DFT results

With optB88-vdW, we obtain for PS₂ in C2 a volume of 22.9 Å³ per atom.
Calculations on the Ba-Hf-Ir-Al compound BaHfIrAl in F4̄3m with vdW-DF-C09 yield a volume of 20.1 Å³ per atom.
With optB88-vdW, we obtain for B₂AlP₂As in I4̄m2 a volume of 15.4 Å³ per atom.
Calculations on In2Ga4AlN7 in Imm2 with r2SCAN+rVV10 yield a volume of 12.2 Å³ per atom.
With DFT-LDA, we obtain for RbLi₂SbBr₆ in R3̄ ((0001) in-plane biaxial strain of +1.6%) a volume of 32.0 Å³ per atom.
With r2SCAN meta-GGA, we obtain for the Ta-Au compound TaAu in P4/nmm (+1.2% [100] uniaxial strain) a volume of 17.7 Å³ per atom.
With r2SCAN+D3(BJ)-ATM, we obtain for sodium beryllium phosphide (NaBeP) in P4/nmm a volume of 15.4 Å³ per atom.
Calculations on CdGa₂SiAs₄ in I4̄2m with r2SCAN meta-GGA yield a volume of 23.4 Å³ per atom.
Calculations on double perovskite Ba₂MgTeO₆ with OFR2 yield a volume of 13.3 Å³ per atom.
Calculations on Zr3Ti3MgSe2 in P-62m with rev-vdW-DF2 yield a volume of 18.3 Å³ per atom.
Calculations on the Pt-Ni-Ag compound Pt₃Ni₂Ag in P4/mmm with r2SCAN meta-GGA (remark: doubtful) yield a volume of 14.2 Å³ per atom.
With SevenNet-l3i5 (machine-learned potential), we obtain for calcium gold boride (Ca₂AuB) in R3m a volume of 26.2 Å³ per atom.
Calculations on half-Heusler TaPtGa with PET-OMAD-S (machine-learned potential) yield a volume of 18.0 Å³ per atom.
Calculations on ordered MnFeHf₀.₅Zr₀.₅Si₂ in C222 with r2SCAN meta-GGA yield a volume of 14.3 Å³ per atom.
With AM05, we obtain for molybdenum arsenide (MoAs₂) in P6₃/mmc a volume of 18.5 Å³ per atom. When MoAs2 (C2) is measured, the volume is 16.77 Å³/atom (diffraction).
With DFT (PBEsol), we obtain for the Mg-Pd-Sn compound MgPd₂Sn in Fm3̄m a volume of 16.5 Å³ per atom.
Calculations on Ni3In2Ge in P6/mmm with SevenNet-0 (machine-learned potential) yield a volume of 16.5 Å³ per atom.
Calculations on the Mg-Zr-Zn compound MgZrZn in P4/nmm with BEEF-vdW yield a volume of 20.0 Å³ per atom.
With OFR2, we obtain for Co₆Zn₃Si₂Ge in Cmmm a volume of 11.0 Å³ per atom.
With DFT (PBEsol), we obtain for Ba2Bi2O2Te3 in C2/m a volume of 29.3 Å³ per atom.
Calculations on mercury molybdenum oxide (HgMoO₄) in C2/c with vdW-DF3-opt1 yield a volume of 13.6 Å³ per atom. In experiments on it, the volume is 13.58 Å³/atom (diffraction).
With rMS-RPBEl, we obtain for the Zr-Nb-Fe compound ZrNbFe₂ in P4/mmm a volume of 15.2 Å³ per atom.
With PET-OMAD-S+D3(BJ) (machine-learned potential), we obtain for magnesium cadmium zinc sulfide (MgCd₂Zn₃S₆) in Pmm2 a volume of 20.9 Å³ per atom.
With DFT (PBEsol), we obtain for ordered In₀.₅Al₀.₅P₀.₇₅Sb₀.₂₅ in Amm2 a volume of 24.8 Å³ per atom.
With PET-OMat-S (machine-learned potential), we obtain for nickel palladium phosphide (NiPdP) in P6̄2m a volume of 13.1 Å³ per atom.
Calculations on beryllium mercury zinc selenide (BeHg₂Zn₂Se₅) in I4̄m2 with rVV10 yield a volume of 25.0 Å³ per atom.
Calculations on MgSbSe₂I in C2/m (-1.6% [100] uniaxial strain) with DFT (PBEsol) yield a volume of 26.7 Å³ per atom.
Calculations on Cs₂HgClBr₃ in Immm ((100) in-plane biaxial strain of -1%) with DFT (PBEsol) yield a volume of 36.8 Å³ per atom.
With N12, we obtain for the Mg-Sn compound MgSn₂ in R32 a volume of 24.2 Å³ per atom.
Calculations on Y₂NBi in P4/nmm with PET-OMAD-S (machine-learned potential) yield a volume of 22.6 Å³ per atom.
With r2SCAN meta-GGA, we obtain for calcium aluminum fluoride (CaAlF₆) in Fm3̄m (-0.75% [111] uniaxial strain) a volume of 16.4 Å³ per atom.
With r2SCAN meta-GGA, we obtain for the Y-Sc-Pt-Pd compound Y₂ScPt₆Pd₃ in C2/m ((010) in-plane biaxial strain of +0.75%) a volume of 16.9 Å³ per atom.